ordered Si0.5Ge0.375Sn0.125 (Pmm2), +4.5% biaxial strain parallel to (010), zero out-of-plane strain by r²SCAN (remark: without LO-TO splitting) -> highest zone-center phonon frequency 377 cm⁻¹
GeSi8C (R3m) by GGA-PBEsol (remark: without LO-TO splitting) -> highest zone-center phonon frequency 720 cm⁻¹
ReCs3O4 (Imm2) by MACE-MPA-0+D3(BJ) (machine-learned potential) (remark: without LO-TO splitting) -> highest zone-center phonon frequency 798 cm⁻¹
K2TeI6 (I4/m) by GGA-PBEsol (remark: without LO-TO splitting) -> highest zone-center phonon frequency 162 cm⁻¹
ZnNiFe2P (P4/mmm) by PET-OMat-S (machine-learned potential) (remark: not the ground state; without LO-TO splitting) -> highest zone-center phonon frequency 566 cm⁻¹
α-Li3N, (0001) in-plane biaxial strain of -2% by GGA-PBEsol (remark: without LO-TO splitting) -> highest zone-center phonon frequency 671 cm⁻¹
B1 YSe, external pressure of 1.5 GPa by DFT-LDA (remark: without LO-TO splitting) -> highest zone-center phonon frequency 229 cm⁻¹
Pt7ZrCa2P3 (I-4m2) by SevenNet-l3i5 (machine-learned potential) (remark: without LO-TO splitting) -> highest zone-center phonon frequency 353 cm⁻¹
Pd2Nb3Ti3 (R32) by PET-OMat-S (machine-learned potential) (remark: without LO-TO splitting) -> highest zone-center phonon frequency 288 cm⁻¹
PdCo4 (R-3m) by MACE-MPA-0 (machine-learned potential) (remark: without LO-TO splitting) -> highest zone-center phonon frequency 232 cm⁻¹
BiY2Se (Fd-3m) by PET-OMat-S (machine-learned potential) (remark: without LO-TO splitting) -> highest zone-center phonon frequency 172 cm⁻¹
ZnAg2SiS2Se2 (C2) by PET-MAD-S 1.6 (machine-learned potential) (remark: without LO-TO splitting) -> highest zone-center phonon frequency 478 cm⁻¹
CdGe4Se5 (I4/mmm) by GGA-PBEsol (remark: without LO-TO splitting) -> highest zone-center phonon frequency 169 cm⁻¹
NaKRbSb (P-3m1) by GGA-PBEsol (remark: without LO-TO splitting) -> highest zone-center phonon frequency 148 cm⁻¹
Fe3B (I-42m) by MACE-MPA-0 (machine-learned potential) (remark: without LO-TO splitting) -> highest zone-center phonon frequency 510 cm⁻¹
Zn4SrBaO6 (C2/m) by PET-OMat-S (machine-learned potential) (remark: without LO-TO splitting) -> highest zone-center phonon frequency 496 cm⁻¹
Pt5Co (Amm2) by PET-OMat-S (machine-learned potential) (remark: without LO-TO splitting) -> highest zone-center phonon frequency 185 cm⁻¹
Zn2BaO3 (Immm) by rigid-ion Morse (force field) (remark: doubtful: it relaxed to a cell whose proportions differ from the given one's by over 8%; without LO-TO splitting) -> highest zone-center phonon frequency 644 cm⁻¹
Au5Fe2Si (Pbam) by MACE-MPA-0 (machine-learned potential) (remark: not the ground state; doubtful: it relaxed to a cell whose proportions differ from the given one's by over 8%; without LO-TO splitting) -> highest zone-center phonon frequency 256 cm⁻¹
SnIn2Au4Ca (R-3m) by GGA-PBEsol (remark: without LO-TO splitting) -> highest zone-center phonon frequency 190 cm⁻¹
Pb2NaRbP2 (P3m1) by GGA-PBEsol (remark: without LO-TO splitting) -> highest zone-center phonon frequency 277 cm⁻¹
AuGaS2 (P42/m) by GGA-PBEsol (remark: without LO-TO splitting) -> highest zone-center phonon frequency 375 cm⁻¹
Ba2Ca4Si3GeO14 (Pm) by MACE-MPA-0 (machine-learned potential) (remark: without LO-TO splitting) -> highest zone-center phonon frequency 927 cm⁻¹
Ga5InAg (P4/mmm) by PET-OMat-S (machine-learned potential) (remark: doubtful: it relaxed to a cell whose proportions differ from the given one's by over 8%; without LO-TO splitting) -> highest zone-center phonon frequency 148 cm⁻¹
Hg3Cd3Se5Te (P3m1) by SG4 (remark: without LO-TO splitting) -> highest zone-center phonon frequency 188 cm⁻¹
LaPtPdIn (P63mc) by MACE-MPA-0 (machine-learned potential) (remark: without LO-TO splitting) -> highest zone-center phonon frequency 151 cm⁻¹
Ga3Mn2 (P-3m1) by GGA-PBEsol (remark: without LO-TO splitting) -> highest zone-center phonon frequency 310 cm⁻¹
LuZr4TiGe4 (P4/m) by SevenNet-l3i5 (machine-learned potential) (remark: without LO-TO splitting) -> highest zone-center phonon frequency 237 cm⁻¹
W8SiC3 (R-3m) by SevenNet-l3i5 (machine-learned potential) (remark: without LO-TO splitting) -> highest zone-center phonon frequency 681 cm⁻¹
InHf4Ge (Cmmm) by PET-MAD-S 1.6 (machine-learned potential) (remark: without LO-TO splitting) -> highest zone-center phonon frequency 186 cm⁻¹
C6H10N22O4 (P-1), external pressure of 1.5 GPa by PET-OMAD-S+D3(BJ) (machine-learned potential) (remark: without LO-TO splitting) -> highest zone-center phonon frequency 3421 cm⁻¹ [measured: C6H10N22O4 (P-1) at ambient pressure: highest zone-centre phonon = 3417 cm⁻¹ (infrared)]
Ag3Zn4 (I4/mmm) by PET-OMAD-S (machine-learned potential) (remark: doubtful: it relaxed to a cell whose proportions differ from the given one's by over 8%; without LO-TO splitting) -> highest zone-center phonon frequency 165 cm⁻¹